Relaxed structures from a DFT study of Ta on Sb's site in Sb2Se3 (Pnma)

They can include metastable forms and reference structures, such as a clean host or a free molecule. Learned potentials proposed many of the starting structures, and made any amorphous part.

A periodic cell (Sb47Se72Ta), relaxed in r2SCAN+rVV10:
120
Lattice="0 11.9659 11.609 0 11.9659 -11.609 -12.0115 0 11.609" pbc="T T T"
Se -0.648 10.836 -7.263
Se -0.63 14.84 -7.304
Sb -1.746 8.876 -5.267
Sb -1.737 12.798 -5.306
Sb -6.33 10.985 -3.75
Se -2.562 14.85 -3.558
Se -2.588 6.939 -3.459
Se -2.478 10.903 -3.467
Se -8.52 10.973 -2.224
Sb -0.37 14.833 -2.142
Sb -0.373 2.888 -1.958
Sb -0.391 6.901 -1.969
Sb -0.318 18.793 -1.913
Sb -0.254 10.902 -1.781
Se -5.369 8.986 -1.455
Se -5.364 12.975 -1.475
Se -5.383 16.995 -1.492
Se -1.538 4.888 -0.568
Se -1.568 8.926 -0.556
Se -1.479 12.947 -0.567
Se -1.449 16.784 -0.597
Se -1.521 20.808 -0.59
Sb -7.762 8.964 -0.393
Sb -7.75 12.975 -0.433
Sb -4.287 7.01 0.428
Sb -4.312 19.079 0.359
Sb -4.229 10.996 0.465
Sb -4.229 15.025 0.456
Se -10.461 10.802 0.663
Se -6.672 6.953 1.483
Se -6.629 10.978 1.529
Se -6.622 15.001 1.516
Sb -11.652 12.819 2.028
Se -3.442 12.992 2.245
Se -3.476 17.056 2.191
Se -3.61 21.119 2.155
Se -3.562 4.943 2.258
Se -3.494 8.982 2.283
Se -9.491 8.819 3.589
Se -9.468 12.829 3.578
Se -9.477 16.863 3.572
Sb -5.651 17.026 3.73
Sb -5.682 8.989 3.787
Sb -5.633 13.008 3.78
Sb -5.722 4.988 3.915
Sb -5.71 21.023 3.893
Se -0.656 6.864 4.371
Se -0.704 10.923 4.354
Se -0.694 18.861 4.431
Se -0.66 14.913 4.5
Se -4.409 15.041 5.061
Se -4.448 19.073 5.092
Se -4.467 2.985 5.201
Se -4.492 6.945 5.156
Se -4.5 10.977 5.19
Se -4.444 22.996 5.197
Sb -10.253 18.881 5.344
Sb -10.321 6.908 5.421
Sb -10.275 10.84 5.356
Sb -10.283 14.845 5.382
Sb -1.727 4.941 6.241
Sb -1.718 8.897 6.227
Sb -1.771 12.807 6.328
Sb -1.76 16.853 6.34
Se -7.478 13.042 6.384
Se -7.47 17.008 6.389
Se -7.516 20.979 6.431
Se -7.515 0.995 6.463
Se -7.532 4.982 6.451
Se -7.552 9.021 6.481
Se -11.346 12.862 7.319
Se -11.365 16.843 7.312
Se -11.356 8.872 7.374
Se -11.423 4.934 7.469
Sb -6.165 15.03 7.631
Sb -6.335 11.029 7.741
Sb -6.366 3.001 7.845
Sb -6.321 18.991 7.78
Sb -6.37 7.015 7.851
Se -2.484 6.878 8.076
Se -2.519 10.835 8.105
Se -2.552 14.861 8.13
Se -8.573 6.98 9.349
Se -8.278 14.926 9.252
Se -8.503 18.983 9.33
Se -8.541 2.996 9.385
Se -8.467 11.21 9.455
Sb -0.331 10.852 9.673
Se -5.409 9.022 10.049
Se -5.363 13.085 9.961
Se -5.311 17.014 10.099
Sb -7.848 9.062 11.102
Se -1.512 12.815 11.051
Ta -7.57 13.06 11.092
Sb -7.749 16.953 11.055
Sb -7.758 5.035 11.203
Se -9.877 14.052 11.534
Sb -4.372 11.11 11.987
Sb -4.213 15.044 12.035
Se -10.476 6.826 12.241
Se -10.48 10.681 12.201
Se -10.47 2.851 12.279
Se -10.481 18.691 12.275
Se -6.913 11.232 12.828
Se -6.716 14.831 12.847
Se -6.689 7.072 13.057
Sb -11.704 8.852 13.492
Sb -11.473 13.42 13.507
Sb -11.628 20.703 13.542
Sb -11.646 4.848 13.612
Se -3.568 12.991 13.837
Sb -11.771 16.577 13.773
Se -9.538 8.904 15.172
Se -9.475 13.015 15.233
Se -9.549 16.801 15.206
Sb -5.689 12.996 15.534
Sb -10.333 10.878 16.964
Sb -10.233 14.897 17.079
Se -11.35 8.898 18.893
Se -11.4 12.858 18.981

A periodic cell (Sb23Se36Ta), relaxed in r2SCAN+rVV10 with forces of up to 0.10 eV/Å left:
60
Lattice="0 0 -11.609 0 -11.9659 0 -12.0115 0 0" pbc="T T T"
Sb -4.304 -4.739 -11.262
Sb -4.152 -8.742 -11.215
Sb -4.304 -0.736 -11.211
Se -10.425 -1.485 -11.016
Se -10.472 -5.444 -10.913
Se -6.671 -8.961 -10.358
Se -6.858 -0.633 -10.363
Se -6.688 -4.839 -10.169
Sb -11.65 -3.363 -9.757
Sb -11.461 -10.613 -9.673
Se -3.486 -10.813 -9.392
Sb -11.763 -7.446 -9.403
Se -3.51 -6.832 -9.42
Se -3.594 -2.727 -9.415
Se -9.544 -7.213 -7.972
Se -9.534 -3.175 -8.001
Se -9.451 -10.991 -7.938
Sb -5.677 -6.811 -7.813
Sb -5.648 -10.783 -7.734
Sb -5.714 -2.811 -7.747
Se -0.688 -1.113 -7.203
Se -0.636 -9.106 -7.06
Se -0.692 -5.123 -7.133
Se -4.386 -8.787 -6.523
Se -4.464 -4.793 -6.541
Se -4.454 -0.819 -6.426
Sb -10.297 -5.116 -6.198
Sb -10.31 -1.166 -6.246
Sb -10.229 -9.125 -6.07
Sb -1.735 -7.069 -5.261
Sb -1.71 -3.081 -5.261
Sb -1.722 -11.206 -5.239
Se -7.412 -10.81 -5.186
Se -7.452 -6.847 -5.193
Se -7.502 -2.815 -5.135
Se -11.345 -11.135 -4.182
Se -11.321 -3.126 -4.229
Se -11.397 -7.075 -4.136
Sb -6.174 -8.806 -3.9
Sb -6.332 -4.825 -3.768
Sb -6.267 -0.855 -3.791
Se -2.528 -9.11 -3.479
Se -2.515 -5.076 -3.433
Se -2.443 -1.131 -3.406
Se -8.286 -8.925 -2.297
Se -8.554 -4.852 -2.284
Sb -0.352 -9.115 -2.058
Se -8.421 -0.673 -2.132
Sb -0.329 -5.135 -1.901
Sb -0.193 -1.122 -1.762
Se -5.299 -10.749 -1.64
Se -5.342 -2.839 -1.559
Se -5.303 -6.782 -1.523
Se -1.425 -11.053 -0.488
Ta -7.512 -10.757 -0.477
Se -1.47 -7.156 -0.535
Sb -7.725 -6.821 -0.497
Se -1.518 -3.106 -0.525
Sb -7.819 -2.81 -0.49
Se -9.853 -9.935 -0.027

A periodic cell (Sb23Se36Ta, charge -2), relaxed in r2SCAN+rVV10 with forces of up to 0.14 eV/Å left:
60
Lattice="0 0 -11.609 0 -11.9659 0 -12.0115 0 0" pbc="T T T"
Sb -4.343 -9.191 -11.516
Sb -4.35 -5.007 -11.11
Sb -4.09 -1.057 -11.07
Se -10.502 -9.023 -10.942
Se -10.48 -5.031 -10.934
Se -10.462 -1.073 -10.878
Se -6.553 -0.635 -10.298
Se -6.669 -4.978 -10.007
Sb -11.721 -11.022 -9.595
Sb -11.711 -7.008 -9.604
Sb -11.747 -3.056 -9.62
Se -7.104 -9.359 -9.476
Se -3.672 -7.134 -9.463
Se -3.413 -10.847 -9.417
Se -3.507 -2.921 -9.268
Se -9.601 -11.048 -7.984
Se -9.539 -7.003 -8.035
Sb -5.821 -6.886 -7.987
Se -9.564 -3.014 -8.032
Sb -5.629 -10.893 -7.9
Sb -5.712 -2.937 -7.503
Se -0.674 -8.989 -7.253
Se -0.672 -5.011 -7.275
Se -0.723 -1.006 -7.232
Se -4.558 -5.02 -6.471
Se -4.551 -8.853 -6.438
Sb -10.289 -9.013 -6.24
Sb -10.303 -5.005 -6.222
Sb -10.321 -1.097 -6.207
Se -4.351 -1.223 -6.087
Sb -1.73 -10.94 -5.286
Sb -1.762 -6.93 -5.289
Sb -1.797 -2.927 -5.316
Se -7.568 -10.935 -5.239
Se -7.655 -2.794 -5.218
Se -7.683 -6.953 -4.993
Se -11.348 -10.949 -4.256
Se -11.377 -6.963 -4.282
Se -11.359 -3.058 -4.309
Sb -6.226 -8.951 -4.131
Sb -6.313 -0.944 -3.925
Sb -6.481 -4.958 -3.618
Se -2.467 -8.938 -3.505
Se -2.533 -4.972 -3.481
Se -2.355 -1.006 -3.459
Se -8.639 -4.687 -2.211
Se -8.363 -9.3 -2.112
Sb -0.276 -8.916 -1.929
Sb -0.327 -4.961 -1.932
Sb -0.114 -0.997 -1.95
Se -4.996 -10.967 -1.849
Se -5.321 -6.793 -1.759
Se -8.234 -0.495 -1.8
Se -5.332 -2.932 -1.446
Se -1.383 -10.992 -0.661
Se -1.548 -6.931 -0.601
Se -1.473 -2.921 -0.6
Sb -7.754 -2.811 -0.492
Sb -7.492 -7.54 -0.439
Ta -6.9 -10.481 -0.319

A periodic cell (Sb23Se36Ta, charge -2), relaxed in r2SCAN+rVV10 with forces of up to 0.11 eV/Å left:
60
Lattice="0 0 -11.609 0 -11.9659 0 -12.0115 0 0" pbc="T T T"
Sb -4.206 -0.743 -11.262
Sb -4.221 -8.757 -11.215
Sb -4.321 -4.727 -11.219
Se -10.438 -1.506 -10.994
Se -10.491 -5.45 -10.884
Se -6.832 -0.596 -10.45
Se -6.744 -8.984 -10.346
Se -6.734 -4.825 -10.206
Sb -11.709 -3.368 -9.763
Sb -11.567 -10.529 -9.668
Se -3.473 -10.827 -9.417
Sb -11.846 -7.409 -9.415
Se -3.567 -6.831 -9.421
Se -3.641 -2.736 -9.388
Se -9.537 -10.932 -7.956
Se -9.622 -7.196 -7.966
Se -9.57 -3.145 -7.989
Sb -5.648 -10.851 -7.725
Sb -5.699 -6.814 -7.72
Sb -5.742 -2.805 -7.658
Se -0.725 -1.09 -7.181
Se -0.74 -5.094 -7.105
Se -0.715 -9.059 -7.013
Se -4.433 -8.813 -6.507
Se -4.469 -4.844 -6.495
Se -4.431 -0.859 -6.424
Sb -10.331 -1.131 -6.272
Sb -10.343 -5.083 -6.17
Sb -10.286 -9.076 -6.055
Sb -1.783 -11.164 -5.179
Se -7.408 -10.819 -5.217
Sb -1.823 -7.07 -5.249
Se -7.5 -6.86 -5.208
Sb -1.737 -3.046 -5.241
Se -7.483 -2.828 -5.136
Se -11.33 -3.084 -4.231
Se -11.391 -11.093 -4.138
Se -11.432 -7.029 -4.119
Sb -6.192 -8.824 -3.917
Sb -6.351 -4.872 -3.761
Sb -6.25 -0.865 -3.784
Se -2.559 -9.073 -3.447
Se -2.53 -5.038 -3.396
Se -2.447 -1.115 -3.363
Se -8.317 -8.922 -2.322
Se -8.566 -4.852 -2.274
Se -8.441 -0.665 -2.198
Sb -0.294 -9.081 -2.069
Sb -0.336 -5.124 -1.9
Sb -0.157 -1.09 -1.718
Se -5.269 -10.802 -1.619
Se -5.339 -2.855 -1.62
Se -5.331 -6.795 -1.517
Se -1.429 -11.01 -0.524
Ta -7.565 -10.718 -0.541
Se -1.488 -7.133 -0.543
Sb -7.744 -6.795 -0.485
Se -1.518 -3.085 -0.503
Sb -7.779 -2.732 -0.489
Se -9.925 -10.062 -0.051

A periodic cell (Sb23Se36Ta, charge -2), relaxed in r2SCAN+rVV10 with forces of up to 0.19 eV/Å left:
60
Lattice="0 0 -11.609 0 -11.9659 0 -12.0115 0 0" pbc="T T T"
Sb -4.343 -9.271 -11.207
Sb -4.512 -5.274 -11.246
Sb -4.154 -1.364 -11.212
Se -10.461 -8.593 -11.009
Se -10.538 -4.696 -10.901
Se -6.862 -9.445 -10.369
Se -6.753 -5.187 -9.988
Se -6.493 -0.88 -9.975
Sb -11.736 -6.727 -9.782
Sb -11.542 -11.585 -9.623
Se -3.598 -7.283 -9.471
Se -3.293 -11.057 -9.414
Se -3.496 -3.229 -9.394
Sb -11.86 -2.692 -9.405
Se -9.547 -11.029 -7.957
Se -9.613 -6.876 -7.981
Se -9.62 -2.832 -7.982
Sb -5.496 -11.114 -7.892
Sb -5.715 -3.255 -7.912
Sb -5.685 -7.177 -7.745
Se -0.76 -8.877 -7.18
Se -0.762 -4.886 -7.134
Se -0.707 -0.94 -7.049
Se -4.502 -5.168 -6.53
Se -4.451 -1.19 -6.55
Se -4.347 -8.986 -6.314
Sb -10.366 -8.855 -6.222
Sb -10.364 -4.933 -6.19
Sb -10.282 -0.943 -6.075
Se -7.42 -11.131 -5.338
Sb -1.812 -6.923 -5.3
Sb -1.805 -10.733 -5.249
Se -7.517 -7.265 -5.157
Se -7.578 -3.237 -5.236
Sb -1.828 -2.917 -5.249
Se -11.394 -6.875 -4.263
Se -11.406 -10.847 -4.214
Se -11.465 -2.942 -4.151
Sb -6.273 -1.244 -4.091
Sb -6.296 -9.208 -3.836
Sb -6.577 -5.251 -3.604
Se -2.57 -0.892 -3.478
Se -2.44 -8.855 -3.398
Se -2.607 -4.912 -3.417
Se -8.515 -0.868 -2.64
Se -8.773 -5.321 -2.263
Se -8.42 -9.424 -2.107
Sb -0.354 -0.811 -2.089
Sb -0.413 -4.836 -1.918
Sb -0.178 -8.823 -1.787
Se -5.266 -11.315 -1.642
Se -5.438 -7.146 -1.547
Se -5.494 -3.102 -1.441
Se -1.429 -10.808 -0.558
Se -1.573 -6.883 -0.552
Sb -7.936 -2.327 -0.567
Ta -7.446 -11.406 -0.507
Sb -7.967 -7.245 -0.495
Se -1.452 -2.734 -0.506
Se -9.918 -0.049 -0.031

A periodic cell (Sb23Se36Ta, charge -1, atomic moments summing to 0.5 μB), relaxed in r2SCAN+rVV10 with forces of up to 0.14 eV/Å left:
60
Lattice="0 0 -11.609 0 -11.9659 0 -12.0115 0 0" pbc="T T T"
Se -9.916 -9.317 -11.355
Sb -4.305 -9.091 -11.335
Sb -4.281 -0.954 -11.295
Sb -4.291 -4.988 -11.22
Se -9.913 -0.592 -11.112
Se -10.514 -5.245 -10.836
Se -6.782 -9.186 -10.37
Se -6.774 -0.871 -10.372
Se -6.71 -5.017 -10.201
Sb -11.648 -10.463 -9.829
Sb -11.616 -3.176 -9.706
Se -3.612 -7.072 -9.466
Se -3.502 -10.99 -9.447
Sb -11.959 -7.242 -9.447
Se -3.614 -2.959 -9.427
Se -9.663 -7.069 -8.021
Se -9.481 -2.998 -7.991
Se -9.576 -10.83 -7.95
Sb -5.697 -6.993 -7.787
Sb -5.628 -10.96 -7.744
Sb -5.705 -2.97 -7.734
Se -0.687 -4.923 -7.163
Se -0.692 -0.952 -7.17
Se -0.706 -8.912 -7.002
Se -4.403 -8.954 -6.504
Se -4.492 -4.981 -6.501
Se -4.385 -0.986 -6.49
Sb -10.282 -0.968 -6.262
Sb -10.287 -4.96 -6.213
Sb -10.239 -8.948 -6.134
Sb -1.732 -11.001 -5.268
Sb -1.705 -2.958 -5.265
Se -7.397 -11.023 -5.209
Sb -1.773 -6.889 -5.226
Se -7.502 -7.073 -5.146
Se -7.485 -2.965 -5.13
Se -11.382 -10.972 -4.168
Se -11.421 -6.88 -4.15
Se -11.333 -2.959 -4.213
Sb -6.24 -9.054 -3.798
Sb -6.388 -5.02 -3.782
Sb -6.214 -1.012 -3.761
Se -2.521 -8.941 -3.448
Se -2.508 -4.886 -3.363
Se -2.431 -0.978 -3.374
Se -8.417 -9.169 -2.275
Se -8.592 -5.01 -2.281
Se -8.424 -0.894 -2.245
Sb -0.3 -8.885 -2.055
Sb -0.202 -0.931 -1.936
Sb -0.298 -4.939 -1.837
Se -5.36 -6.989 -1.554
Se -5.568 -11.013 -1.48
Se -5.407 -3.031 -1.549
Se -1.404 -10.855 -0.56
Sb -7.755 -7.007 -0.489
Se -1.487 -6.97 -0.538
Sb -7.83 -2.969 -0.472
Se -1.403 -2.901 -0.455
Ta -8.029 -11.033 -0.349

A periodic cell (Sb47Se72Ta, charge +1, atomic moments summing to 0.6 μB), relaxed in r2SCAN+rVV10:
120
Lattice="0 11.9659 11.609 0 11.9659 -11.609 -12.0115 0 11.609" pbc="T T T"
Se -0.622 10.977 -7.297
Se -0.631 14.956 -7.297
Sb -1.709 8.974 -5.342
Sb -1.706 12.964 -5.336
Sb -6.319 10.98 -3.778
Se -2.529 6.987 -3.554
Se -2.503 10.973 -3.536
Se -2.51 14.955 -3.537
Se -8.504 10.965 -2.239
Sb -0.301 2.996 -1.978
Sb -0.372 6.981 -1.978
Sb -0.34 10.969 -1.965
Sb -0.341 14.952 -1.973
Sb -0.374 18.934 -1.98
Se -5.349 8.974 -1.455
Se -5.351 12.973 -1.47
Se -5.351 16.971 -1.455
Se -1.526 4.97 -0.615
Se -1.529 8.985 -0.601
Se -1.52 12.967 -0.602
Se -1.533 16.948 -0.605
Se -1.525 20.961 -0.614
Sb -7.744 8.954 -0.416
Sb -7.743 12.967 -0.447
Sb -4.273 6.991 0.423
Sb -4.277 18.977 0.413
Sb -4.237 10.983 0.477
Sb -4.236 14.981 0.485
Se -10.442 10.964 0.627
Se -6.633 6.978 1.524
Se -6.628 10.973 1.525
Se -6.632 14.972 1.524
Sb -11.63 12.973 1.962
Se -3.533 4.941 2.264
Se -3.463 9.004 2.279
Se -3.468 12.975 2.295
Se -3.467 16.954 2.282
Se -3.532 21.004 2.267
Se -9.461 8.985 3.549
Se -9.467 12.969 3.549
Se -9.465 16.947 3.551
Sb -5.67 8.961 3.742
Sb -5.676 17.005 3.741
Sb -5.667 12.982 3.8
Sb -5.709 4.986 3.943
Sb -5.706 20.982 3.954
Se -0.623 6.967 4.311
Se -0.62 10.964 4.319
Se -0.62 14.968 4.321
Se -0.618 18.963 4.305
Se -4.471 6.951 5.142
Se -4.469 19.005 5.139
Se -4.434 2.997 5.207
Se -4.527 10.971 5.212
Se -4.526 14.992 5.207
Se -4.429 22.968 5.208
Sb -10.254 10.974 5.346
Sb -10.264 14.962 5.35
Sb -10.251 6.99 5.355
Sb -10.255 18.946 5.357
Sb -1.717 8.987 6.241
Sb -1.714 16.939 6.244
Sb -1.725 4.988 6.264
Sb -1.716 12.964 6.253
Se -7.496 4.966 6.432
Se -7.576 12.964 6.402
Se -7.496 20.962 6.438
Se -7.5 0.997 6.458
Se -7.576 8.956 6.456
Se -7.577 16.972 6.462
Se -11.351 5.011 7.297
Se -11.342 8.978 7.317
Se -11.34 12.966 7.323
Se -11.359 16.954 7.319
Sb -6.327 10.963 7.645
Sb -6.316 14.961 7.635
Sb -6.323 2.983 7.827
Sb -6.354 6.992 7.836
Sb -6.348 18.934 7.827
Se -2.474 10.958 8.048
Se -2.473 14.974 8.049
Se -2.532 6.983 8.053
Se -8.534 6.976 9.35
Se -8.504 3.009 9.371
Se -8.522 18.962 9.352
Se -8.365 11.18 9.538
Se -8.365 14.762 9.53
Sb -0.303 10.951 9.627
Se -5.055 12.967 9.811
Se -5.348 8.95 10.12
Se -5.339 16.999 10.126
Ta -7.128 12.975 10.924
Se -1.461 12.965 10.982
Sb -7.751 9.013 11.139
Sb -7.744 16.917 11.138
Sb -7.746 5.018 11.196
Sb -4.202 10.947 12.119
Sb -4.197 15.025 12.101
Se -10.44 3.002 12.235
Se -10.454 6.985 12.236
Se -10.442 10.974 12.246
Se -10.438 14.955 12.24
Se -10.457 18.948 12.231
Se -6.742 11.174 12.83
Se -6.729 14.77 12.837
Se -6.633 7.005 13.13
Sb -11.635 4.998 13.594
Sb -11.633 8.99 13.593
Sb -11.626 12.974 13.591
Sb -11.625 16.957 13.591
Sb -11.636 20.946 13.596
Se -3.482 12.98 13.874
Se -9.467 8.972 15.173
Se -9.467 12.968 15.185
Se -9.461 16.959 15.169
Sb -5.636 12.984 15.515
Sb -10.246 10.97 16.979
Sb -10.246 14.968 16.98
Se -11.354 8.959 18.905
Se -11.345 12.968 18.913

A periodic cell (Sb23Se36Ta, charge +2), relaxed in HSE06:
60
Lattice="0 0 -11.609 0 -11.9659 0 -12.0115 0 0" pbc="T T T"
Sb -4.326 -4.962 -11.283
Sb -4.193 -8.906 -11.099
Sb -4.201 -1.018 -11.073
Se -10.454 -9.021 -10.963
Se -10.487 -5.03 -10.99
Se -10.479 -1.045 -10.958
Se -6.733 -9.182 -10.392
Se -6.74 -0.767 -10.376
Se -6.681 -4.994 -10.183
Sb -11.634 -11.002 -9.639
Sb -11.606 -7.02 -9.615
Sb -11.63 -3.032 -9.614
Se -3.591 -7.012 -9.356
Se -3.518 -10.961 -9.317
Se -3.613 -2.947 -9.34
Se -9.538 -10.987 -8.007
Se -9.508 -6.994 -8.014
Se -9.527 -3.011 -8.02
Sb -5.685 -10.941 -7.747
Sb -5.732 -6.959 -7.737
Sb -5.755 -2.982 -7.727
Se -0.648 -8.963 -7.273
Se -0.642 -4.99 -7.279
Se -0.652 -1.009 -7.278
Se -4.523 -4.963 -6.523
Se -4.541 -8.944 -6.402
Se -4.574 -0.977 -6.397
Sb -10.31 -9 -6.243
Sb -10.309 -5.005 -6.243
Sb -10.315 -1.02 -6.243
Sb -1.711 -10.95 -5.352
Sb -1.716 -6.966 -5.359
Sb -1.72 -2.969 -5.356
Se -7.571 -10.984 -5.205
Se -7.55 -6.987 -5.119
Se -7.57 -3.009 -5.136
Se -11.377 -10.974 -4.316
Se -11.398 -6.965 -4.295
Se -11.394 -3.014 -4.305
Sb -6.37 -9 -3.913
Sb -6.379 -1.006 -3.924
Sb -6.385 -4.993 -3.722
Se -2.476 -8.961 -3.578
Se -2.56 -4.973 -3.582
Se -2.481 -0.984 -3.579
Se -8.528 -4.977 -2.199
Se -8.359 -9.216 -2.049
Sb -0.372 -8.937 -1.98
Sb -0.467 -4.957 -1.993
Sb -0.377 -0.975 -1.969
Se -8.367 -0.766 -2.028
Se -5.091 -10.976 -1.751
Se -5.36 -6.958 -1.474
Se -5.371 -3.003 -1.475
Ta -7.145 -10.967 -0.651
Se -1.492 -10.933 -0.613
Se -1.562 -6.976 -0.607
Se -1.57 -2.927 -0.606
Sb -7.728 -6.97 -0.418
Sb -7.736 -2.998 -0.422

A periodic cell (Sb23Se36Ta, charge +1, net moment 1 μB), relaxed in HSE06:
60
Lattice="0 0 -11.609 0 -11.9659 0 -12.0115 0 0" pbc="T T T"
Se -10.02 -9.756 -11.265
Sb -4.314 -0.681 -11.274
Sb -4.296 -8.717 -11.227
Sb -4.354 -4.684 -11.195
Se -10.548 -5.14 -10.861
Se -10.507 -1.316 -10.932
Se -6.806 -0.53 -10.378
Se -6.739 -8.868 -10.314
Se -6.72 -4.757 -10.154
Sb -11.459 -11.209 -9.657
Sb -11.754 -3.183 -9.593
Se -3.541 -10.753 -9.431
Se -3.586 -6.777 -9.436
Se -3.68 -2.678 -9.414
Sb -11.606 -7.02 -9.331
Se -9.411 -7.244 -7.968
Se -9.592 -3.173 -8.002
Se -9.473 -11.195 -7.928
Sb -5.626 -10.737 -7.783
Sb -5.671 -6.756 -7.775
Sb -5.739 -2.754 -7.744
Se -0.552 -5.357 -7.457
Se -0.651 -9.167 -7.191
Se -0.684 -1.158 -7.223
Se -4.465 -8.742 -6.48
Se -4.537 -4.731 -6.504
Se -4.546 -0.767 -6.408
Sb -10.247 -5.209 -6.224
Sb -10.323 -1.259 -6.211
Sb -10.295 -9.25 -6.141
Sb -1.698 -11.162 -5.389
Sb -1.722 -7.247 -5.283
Se -7.51 -10.736 -5.162
Se -7.509 -6.782 -5.156
Sb -1.79 -3.112 -5.212
Se -7.584 -2.768 -5.111
Se -11.385 -3.281 -4.364
Se -11.391 -11.165 -4.261
Se -11.372 -7.138 -4.265
Sb -6.336 -8.779 -3.772
Sb -6.445 -4.781 -3.763
Sb -6.476 -0.752 -3.746
Se -2.486 -9.14 -3.538
Se -2.538 -5.145 -3.501
Se -2.475 -1.191 -3.523
Se -8.44 -8.845 -2.195
Se -8.572 -4.755 -2.21
Se -8.545 -0.581 -2.051
Sb -0.311 -9.129 -2.035
Sb -0.428 -5.154 -1.931
Sb -0.322 -1.163 -1.893
Se -5.393 -10.719 -1.553
Se -5.405 -6.732 -1.497
Se -5.416 -2.76 -1.514
Se -1.465 -11.125 -0.645
Se -1.473 -7.184 -0.586
Se -1.56 -3.108 -0.576
Sb -7.763 -6.736 -0.453
Ta -7.689 -10.652 -0.436
Sb -7.745 -2.725 -0.415

A periodic cell (Sb23Se36Ta), relaxed in HSE06:
60
Lattice="0 0 -11.609 0 -11.9659 0 -12.0115 0 0" pbc="T T T"
Sb -4.371 -4.665 -11.302
Sb -4.207 -8.673 -11.218
Sb -4.354 -0.653 -11.2
Se -10.462 -1.51 -11.026
Se -10.512 -5.474 -10.907
Se -6.688 -8.92 -10.354
Se -6.878 -0.581 -10.353
Se -6.711 -4.801 -10.177
Sb -11.646 -3.389 -9.767
Sb -11.437 -10.593 -9.661
Se -3.654 -2.673 -9.452
Se -3.535 -10.756 -9.407
Sb -11.772 -7.48 -9.387
Se -3.547 -6.8 -9.443
Se -9.579 -3.204 -7.996
Se -9.492 -10.993 -7.917
Se -9.596 -7.227 -7.948
Sb -5.663 -6.77 -7.836
Sb -5.711 -2.771 -7.768
Sb -5.646 -10.748 -7.74
Se -0.707 -1.138 -7.217
Se -0.657 -9.119 -7.063
Se -0.71 -5.15 -7.136
Se -4.499 -4.755 -6.559
Se -4.426 -8.752 -6.528
Se -4.488 -0.79 -6.452
Sb -10.362 -1.208 -6.262
Sb -10.342 -5.134 -6.206
Sb -10.278 -9.146 -6.072
Sb -1.739 -7.108 -5.277
Sb -1.714 -3.124 -5.272
Sb -1.728 -11.259 -5.241
Se -7.432 -10.778 -5.172
Se -7.476 -6.805 -5.178
Se -7.532 -2.782 -5.12
Se -11.35 -3.142 -4.261
Se -11.38 -11.165 -4.206
Se -11.44 -7.096 -4.146
Sb -6.234 -8.762 -3.891
Sb -6.398 -4.786 -3.761
Sb -6.333 -0.816 -3.788
Se -2.556 -9.138 -3.527
Se -2.529 -5.087 -3.462
Se -2.451 -1.168 -3.435
Se -8.29 -8.89 -2.256
Se -8.562 -4.807 -2.243
Sb -0.425 -9.135 -2.089
Se -8.416 -0.636 -2.113
Sb -0.396 -5.154 -1.915
Sb -0.254 -1.14 -1.764
Se -5.333 -10.707 -1.644
Se -5.347 -6.737 -1.509
Se -5.373 -2.801 -1.536
Se -1.496 -7.177 -0.569
Se -1.448 -11.075 -0.515
Ta -7.51 -10.706 -0.461
Sb -7.74 -6.754 -0.476
Se -1.551 -3.13 -0.544
Sb -7.826 -2.75 -0.48
Se -9.874 -9.963 -0.04

A periodic cell (Sb23Se36Ta, charge -1, net moment 1 μB), relaxed in HSE06:
60
Lattice="0 0 -11.609 0 -11.9659 0 -12.0115 0 0" pbc="T T T"
Sb -4.22 -8.806 -11.26
Sb -4.216 -0.765 -11.343
Sb -4.319 -4.772 -11.248
Se -10.426 -1.478 -10.998
Se -10.488 -5.45 -10.868
Se -6.675 -8.98 -10.37
Se -6.726 -0.632 -10.441
Se -6.68 -4.865 -10.191
Sb -11.627 -3.352 -9.754
Sb -11.469 -10.504 -9.645
Se -3.495 -10.843 -9.466
Se -3.55 -6.871 -9.464
Sb -11.788 -7.417 -9.357
Se -3.624 -2.782 -9.449
Se -9.566 -3.152 -7.978
Se -9.501 -10.932 -7.916
Se -9.6 -7.178 -7.923
Sb -5.585 -10.823 -7.799
Sb -5.639 -6.837 -7.814
Sb -5.668 -2.845 -7.783
Se -0.697 -1.09 -7.173
Se -0.684 -5.091 -7.095
Se -0.642 -9.05 -6.992
Se -4.38 -8.825 -6.56
Se -4.47 -4.828 -6.537
Se -4.442 -0.855 -6.478
Sb -10.336 -1.14 -6.251
Sb -10.311 -5.071 -6.171
Sb -10.244 -9.091 -6.049
Sb -1.72 -11.19 -5.19
Se -7.383 -10.843 -5.19
Sb -1.725 -7.049 -5.245
Se -7.429 -6.895 -5.194
Sb -1.695 -3.054 -5.236
Se -7.494 -2.842 -5.134
Se -11.358 -11.118 -4.186
Se -11.323 -3.082 -4.239
Se -11.413 -7.035 -4.133
Sb -6.191 -8.856 -3.863
Sb -6.392 -4.859 -3.77
Sb -6.302 -0.87 -3.778
Se -2.52 -9.085 -3.486
Se -2.491 -5.027 -3.419
Se -2.409 -1.122 -3.39
Se -8.285 -8.942 -2.293
Se -8.541 -4.855 -2.252
Sb -0.351 -9.089 -2.058
Se -8.415 -0.694 -2.148
Sb -0.345 -5.113 -1.892
Sb -0.185 -1.1 -1.705
Se -5.254 -10.83 -1.613
Se -5.35 -2.868 -1.563
Se -5.345 -6.813 -1.529
Se -1.455 -7.131 -0.556
Se -1.417 -11.015 -0.517
Ta -7.567 -10.747 -0.51
Sb -7.73 -6.815 -0.506
Se -1.513 -3.087 -0.522
Sb -7.755 -2.748 -0.454
Se -9.897 -10.002 -0.024
